| compound | space group | system | theory | remark | result | observed |
|---|---|---|---|---|---|---|
| MnSr2S3O9 | P-1 | - | r2SCAN | - | largest single-site spin moment (m_max) 4.560 μB | - |
| Nb4V2C3N3 | P3m1 | +2% biaxial strain in the (11-20) plane | r²SCAN+rVV10+SOC | - | electronic DOS in a window of about ±0.4 eV centered on the Fermi energy 0.507 states/eV per atom | - |
| ScGe2SbTe5 | P3m1 | -1% biaxial strain in the (0001) plane | rev-vdW-DF2 | - | ΔE vs. the undeformed cell 1.613 meV per atom; average in-plane stress (σxx + σyy)/2 (tensile > 0) -0.858 GPa | - |
| Li2NaRbCl6 | Pmm2 | - | PBEsol | - | cell volume per atom 23 Å³/atom | - |
| scandium tantalate | P-4m2 | on the lattice of YTaO4 | r2SCAN | doubtful | reciprocal of the direction-averaged inverse hole effective mass 1.742 m₀ | - |
| Nb2SnPbO6 | P4/mmm | +2.4% biaxial strain in the (100) plane, other dimensions held | PBEsol | doubtful | ΔE vs. the undeformed cell 19.47 meV per atom | - |
| PtO2 | P63mc | -1% uniaxial strain along [1-100] | PBE+D3(BJ) | - | computed bandgap 1.3 eV | PtO2 (P-3m1): band gap 1.8 eV (nanostructure, quoted from Jin et al.) |
| BiMn2CuTe4 | Cm | +1.5% biaxial strain in the (010) plane | PBE | - | cell volume per atom 33 Å³/atom | - |
| AlInSb2 | R-3m | - | PBEsol | - | unit-cell parameter a 4.105 Å; c-axis lattice parameter 20.79 Å; crystallographic density Dx 6.325 g/cc; mean nearest-neighbour distance 2.887 Å | - |
| Co7Fe9 | Pm-3m | -1.6% uniaxial strain along [110] | PBE | - | electronic DOS in a window of about ±0.4 eV centered on the Fermi energy 0.633 states/eV per atom; spin polarisation in the vicinity of the Fermi level -45.18 %; largest single-site spin moment (m_max) 2.756 μB; ΔE vs. the undeformed cell 2.496 meV per atom; tension-positive uniaxial stress -4.256 GPa | - |
| Al3GaN4 | C2/m | +2% biaxial strain in the (001) plane | SevenNet-0+D3(BJ) (machine-learned potential) | - | ΔE vs. the undeformed cell 9.620 meV per atom; average in-plane stress (σxx + σyy)/2 (tensile > 0) 7.519 GPa | - |
| GeCO4 | Cc | - | PBE | - | computed Eg (direct) 4.540 eV | - |
| WMo3S5Se3 | Pm | - | GFN1-xTB (tight binding) | doubtful: it relaxed to a cell whose proportions differ from the given one's by over 8% | computed bandgap 1.2 eV | - |
| TaGe | P63/mmc | - | PBEsol | - | crystallographic density Dx 9.809 g/cc; mean nearest-neighbour distance 2.529 Å; unit-cell parameter a 4.428 Å; c-axis lattice parameter 5.057 Å; average of the 4 shortest interatomic distances from the Ta site 2.542 Å | - |
| Cu2GeTe3 | Imm2 | +2% biaxial strain in the (100) plane, other dimensions held | PBE | - | computed bandgap 0.0 eV | - |
| Ru2CTe | Pmn21 | +0.8% biaxial strain in the (001) plane | PET-OMAD-S (machine-learned potential) | - | cell volume per atom 15 Å³/atom | - |
| NiIrTi2 | Fm-3m | - | PBEsol | - | cell volume per atom 14 Å³/atom | - |
| Pb4SnSe5 | I4/mmm | -1% biaxial strain in the (001) plane | PBE | - | unit-cell parameter a 4.333 Å; c-axis lattice parameter 31.01 Å; crystallographic density Dx 7.659 g/cc; mean nearest-neighbour distance 3.057 Å; smallest first-neighbour distance of lead 3.064 Å; longest Pb–X distance (X = first-shell neighbor) 3.150 Å | - |
| ZnGeN2 | R3m | at 12 GPa | PBEsol | - | cell volume per atom 11 Å³/atom | ZnGeN2 (Pna21) at ambient pressure: volume 11.40 Å³/atom (diffraction) |
| LaLiOS | P4/nmm | - | PBE+D3(BJ) | - | cell volume per atom 17 Å³/atom | - |
| InScN2 | P4/mmm | - | WC+SOC | - | CBM effective mass 0.09 m₀ | - |
| Ta3NbO10 | Pmm2 | - | r2SCAN | - | cell volume per atom 12 Å³/atom | - |
| ScIn2Al3N6 | P3m1 | - | MACE-MPA-0 (machine-learned potential) | without LO-TO splitting | maximum zone-center phonon frequency (no LO-TO splitting) 782 cm^-1 | - |
| SiS2-type beryllium chloride | - | +2.4% biaxial strain in the (001) plane | PET-OMat-S+D3(BJ) (machine-learned potential) | - | ΔE vs. the undeformed cell 1.374 meV per atom; average in-plane stress (σxx + σyy)/2 (tensile > 0) 0.389 GPa | - |
| 4H-silicon carbide | - | +2% biaxial strain in the (11-20) plane | MACE-MPA-0 (machine-learned potential) | - | ΔE vs. the undeformed cell 13.34 meV per atom; average in-plane stress (σxx + σyy)/2 (tensile > 0) 9.864 GPa | - |
| fluorite-type cobalt disilicide | Fm-3m | - | LAK | - | cell volume per atom 13 Å³/atom | volume 12.87 Å³/atom (diffraction) |
| indium(I) bromide | Cmcm | -1% uniaxial strain along [100] | GW (G0W0@PBE) | - | computed Eg (direct) 2.084 eV | unstrained InBr (Cmcm): smallest direct gap 2.33 eV (2 K, polarised reflection) |
| TiLi2TeO6 | R3 | on the lattice of Li2ZrTeO6 | revTPSS | doubtful | reciprocal of the direction-averaged inverse hole effective mass 2.927 m₀ | - |
| trigonal tellurium | P3121 | - | revPBE+D3(BJ) | - | K0 44 GPa | bulk modulus 23 GPa (298 K, isothermal) |
| Al5PtNi | R3m | - | PET-OMat-S (machine-learned potential) | without LO-TO splitting | maximum zone-center phonon frequency (no LO-TO splitting) 339 cm^-1 | - |
| Fe3Co3Pd2Ni4 | Cm | - | PBEsol | - | net spin moment 1.3 Bohr magnetons per atom | - |
| CdZn2Mg3Se6 | P31m | - | PBEsol | without LO-TO splitting | maximum zone-center phonon frequency (no LO-TO splitting) 290 cm^-1 | - |